First-principles data

Compound  Symmetry  Case  Functional  Result  experimental value
tetragonal Al4Gd2CaSiO12  I41/acd, No. 142  site: Ca  PBEsol ΔSCF  Stokes shift of Ce³⁺ 0.29 eV  -
orthorhombic Hg3CdIn2O10B2  Pbam, No. 55  -  r2SCAN meta-GGA  density 8.02 g/cm³; energy above competing phases 55 meV/atom; cohesive energy 4.16 eV/atom  -
rhombohedral GaZn3Ni12N3(02-21)  R-3m, No. 166  -  the study of adsorption in HSE06+D4 (starting from r2SCAN's structures)  adsorption energy of N by HSE06+D4 -1.57 eV; adsorption energy of O by HSE06+D4 -0.61 eV; adsorption energy of N less that of O by HSE06+D4 -0.97 eV  -
monoclinic Cu2SiS3  Cc, No. 9  -  r2SCAN+rVV10  density 4.04 g/cm³; energy above competing phases 3 meV/atom; cohesive energy 4.27 eV/atom  density 3.63 g/cm³ (low-temperature)
orthorhombic Ni3Ba3Li4K8As6S6  Pmma, No. 51  -  HSE06 hybrid DFT  computed band gap 1.24 eV  -
orthorhombic InZnSbTe  Pmn21, No. 31  -  r2SCAN meta-GGA  density 5.59 g/cm³; energy above competing phases 29 meV/atom; cohesive energy 2.55 eV/atom  -
tetragonal SnHgCu2Te4  I-42m, No. 121  -  r2SCAN+rVV10  formation energy -0.16 eV/atom  -
triclinic N3H12NaSn4F12(010)  P1, No. 1  -  r2SCAN meta-GGA  surface energy 0.16 J/m2  -
monoclinic ordered Ga0.5Al1.5O3  Pc, No. 7  -  HSE06 hybrid DFT  computed least direct gap 6.84 eV  Ga0.5Al1.5O3 (alloy, R-3c): band gap 7.88 eV (film, XPS energy-loss onset)
Co15Ni2Pb  Cmcm  -  r2SCAN meta-GGA  mean surface energy of the equilibrium shape 0.43 J/m²; share of the equilibrium shape on its main form of face 87 %; elongation of the equilibrium shape 1  -
orthorhombic Co2MgY2  Immm, No. 71  -  r2SCAN meta-GGA  density 5.26 g/cm³; energy above competing phases 66 meV/atom; cohesive energy 3.94 eV/atom; states at Fermi level 0.55 per eV per atom  -
Ni3GeSi5  Imm2  -  r2SCAN meta-GGA  bulk modulus 154 GPa  -
B20 CoSi(201)  P213, No. 198  spin-unpolarized  r2SCAN meta-GGA  surface energy 2.27 J/m2  -
Ni8Cu3In4Sn4  Amm2  -  r2SCAN meta-GGA  shear modulus 50 GPa; Young's modulus 132 GPa  -
orthorhombic AlCaSr2O4F  Ima2, No. 46  -  HSEsol  formation energy -3.27 eV/atom  -
monoclinic TaS3  P21/m, No. 11  -  r2SCAN+rVV10  shear modulus 32 GPa; Young's modulus 79 GPa  TaS3 (orthorhombic, C2221): Young's modulus 350 GPa (298 K, along chain axis, vibrating reed)
orthorhombic GaCo2Dy6  Immm, No. 71  -  r2SCAN meta-GGA  bulk modulus 56 GPa  -
tetragonal Ir5B2P  I4/mcm, No. 140  -  r2SCAN meta-GGA  bulk modulus 293 GPa  -
perovskite SnCaO3  -  -  a hybrid's calculation of manganese's light (HSE06 ΔSCF on r2SCAN+U's structure, scaled to measurement)  energy of Mn²⁺'s emission 2.04 eV  -
cubic Sn3Al4Ga6Mg3P16  P-43n, No. 218  -  r2SCAN meta-GGA  density 3.42 g/cm³; energy above competing phases 18 meV/atom; cohesive energy 3.66 eV/atom  -
cubic InTl3O6  Ia-3, No. 206  -  r2SCAN meta-GGA  shear modulus 40 GPa; Young's modulus 109 GPa  -
monoclinic In12Ba10OSe9  Cm, No. 8  -  r2SCAN+rVV10  net magnetic moment 0.00 μB/atom  -
zinc blende CdSe  -  neutral Se-site vacancy  r2SCAN+rVV10  change of the net moment by a vacancy 0.00 μB  -
hexagonal Ta7EuO19  P-6c2, No. 188  -  HSE06 hybrid DFT  computed band gap 2.75 eV  -